First-principles data

Lu6PtGe2Si7 (Pm) / DFT (r2SCAN) / net magnetic moment: 0.00 μB/atom
Ba3NF3(100) (P21/m) / DFT (r2SCAN) / surface energy: 0.26 J/m2
HfCo2Si2 (I4/mmm) / r2SCAN with the RPA's correction / mean energy of a set of vacancies with the RPA's correction: 1.78 eV
La2OTe2 (Ibam) / DFT (r2SCAN) / shear modulus: 24 GPa / Young's modulus: 64 GPa
TiVB2C (R-3m) / DFT (r2SCAN) / volume: 8.7 Å³/atom
PaTe3 (P21/m) / vdW-DF-cx / volume: 30.9 Å³/atom
In4GeS4 (Pa-3) / hybrid DFT (HSE06) / volume: 26.1 Å³/atom; vs measured: volume = 24.75 Å³/atom (diffraction)
LiCa2Mg12Ni4AlO20 (Cm) / r2SCAN+U+rVV10 / largest atomic moment: 1.65 μB / magnetisation: 0.00 T / lead of parallel spins over the best other order: -109 meV per magnetic atom
zinc indium gallium sulfide (Zn5In4Ga4S17) (I-4) / hybrid DFT (HSE06) / theoretical least direct gap: 2.70 eV / theoretical band gap with spin-orbit coupling: 2.61 eV
ordered Cs0.5Li0.5Zn6Al (P-3m1) / r2SCAN+rVV10 / net magnetic moment: 0.00 μB/atom
barium zinc antimonide (Ba2ZnSb2) (Ibam) / r2SCAN+rVV10 / formation energy: -1.07 eV/atom
ordered LiGa0.8Al2.2O2N2 (Pmc21) / a calculation of effective masses (r2SCAN on HSE06's structure, without spin-orbit coupling) (remark: or more) / hole mass in the heaviest direction: 50 mₑ
BaMg3GeN4 (I4/m) / hybrid DFT (HSE06) / theoretical least direct gap: 3.22 eV
copper titanium oxide (Cu2Ti5O12) (P21/c), (10-1) face / r2SCAN+U+rVV10 (remark: perhaps lowered by a distortion) / surface energy: 1.43 J/m2
cobalt iron nitride (Co2FeN3) (Imm2), temperature: 1000 / PET-OMat, by classical dynamics / mean linear thermal expansion from 300 K to 1000 K in dynamics under a universal potential: 6.1 10⁻⁶/K
thallium molybdenum rhenium oxide (TlMoReO7) (Cmc21) / r2SCAN+U+rVV10 / formation energy: -1.75 eV/atom
Al3O4(OH) (Cc), (010) surface / DFT (r2SCAN) / surface energy: 2.00 J/m2
strontium lead titanium oxide (Sr2Pb2Ti3O10) (Fmm2) / DFT (r2SCAN) / theoretical band gap: 2.46 eV
Li2CaMg2HfN4 (P-3m1), (01-13) surface / r2SCAN+rVV10 / surface energy: 1.32 J/m2
Ba3Ga3Ti2NbO14 (P321) / DFT (PBEsol) / volume: 14.8 Å³/atom
Pd-Al compound Pd7Al13 (Cm) / DFT (r2SCAN) / formation energy: -0.69 eV/atom
Pt-In compound Pt3In5 (I4/mmm) / DFT (r2SCAN) / net magnetic moment: 0.00 μB/atom
Y-Co compound Y2Co17 (P63/mmc) / DFT (r2SCAN) / volume: 12.6 Å³/atom
gallium aluminum nitride (GaAl2N3) (Cc) / DFT (r2SCAN) / density: 4.28 g/cm³ / energy above competing phases: 3 meV/atom / cohesive energy: 5.37 eV/atom
Zr4SnC3 (P63/mmc) / DFT (PBEsol) / density: 7.11 g/cm³ / energy above competing phases: 0 meV/atom / states at Fermi level: 0.30 per eV per atom
rubidium aluminum oxide (Rb3Al11O18) (C2/m) / r2SCAN+rVV10 / volume: 11.8 Å³/atom
Sn(AsO4)(OH)·H2O (P-1) / DFT (r2SCAN) / shear modulus: 25 GPa / Young's modulus: 63 GPa
titanium tantalum gold nitride (TiTaAuN) (P63mc), (20-21) face / DFT (r2SCAN) / surface energy: 1.87 J/m2
Ag2HgSnSe3S (Cm), interstitial H / r2SCAN+rVV10, against HSE06's band edges / formation energy of interstitial H⁺ at the valence-band top: 0.47 eV
lithium aluminum tin fluoride (LiAlSn2F12) (R-3) / DFT (r2SCAN) / electron self-trapping energy: 1.08 eV / depth of the self-trapped electron's level: 3.21 eV / electron hopping barrier: 0.75 eV
Ta3Ir12Ge2 (Amm2) / DFT (r2SCAN) / net magnetic moment: 0.00 μB/atom
Mn-Pd-Bi compound Mn3Pd6Bi (C2/m) / DFT (r2SCAN) / theoretical band gap: 0.00 eV